DFT-LDA run on TaGeSe2 in P-6m2, #187 finished: computed band gap = 0.0 eV
DFT-LDA run on CdSnO3 in P21/m, -0.75% uniaxial strain along [010] finished: computed smallest direct gap = 0.801 eV [lab value: unstrained CdSnO3 (Pnma): optical gap 3.0 eV (at an unstated temperature)]
r²SCAN run on PtAg2Cu4 in I4/mmm, #139 finished: resistivity at 300 K = 6 μΩ cm
HSE run on SrYSn4 in I-4m2, #119 finished: formation energy = -0.4 eV/atom
HSE run on MgSn3S2Se2 in R3m, #160 finished: formation energy = -0.6 eV/atom
HSE run on LuFCl2 in C2/c, #15 finished: computed band gap = 6.4 eV
PET-OMat-S (machine-learned potential) run on ordered Sr0.5Ca0.5O2 in C2, #5, +1.5% isotropic strain within the (001) plane finished: energy relative to the unstrained cell = 2.544 meV/atom, mean in-plane stress, positive in tension = 1.870 GPa
HSE12s run on Ta3S2 in I4/mmm, #139 finished: computed band gap = 0.0 eV
PBEsol+DMFT run on RhAl4 in R-3m finished: largest lasting moment of a d shell in the paramagnet = 0.096 μB, largest instantaneous moment of a d shell = 1.163 μB, mass enhancement of the quasiparticles = 1.086
r²SCAN run on BaAlIn3 in I4mm, on the lattice of BaMgIn3 finished: density of states within about 0.2 eV of the Fermi level = 0.282 states/eV per atom, Drude plasma energy (mean over directions) = 4.026 eV, Drude plasma energy (in the basal plane) = 4.668 eV, resistivity times mean free path, ρλ (mean over directions) = 28.16 10⁻¹⁶ Ω m², resistivity times mean free path, ρλ (in the basal plane) = 21.66 10⁻¹⁶ Ω m², resistivity times mean free path, ρλ (along c) = 70.45 10⁻¹⁶ Ω m²
GGA-PBEsol run on Ba2ZnCuAl6 in R-3m, #166 finished: density of states within about 0.2 eV of the Fermi level = 0.521 states/eV per atom
PBE0 run on TiSiO4 in F-43m, #216, -1.5% isotropic strain within the (001) plane finished: computed smallest direct gap = 6.763 eV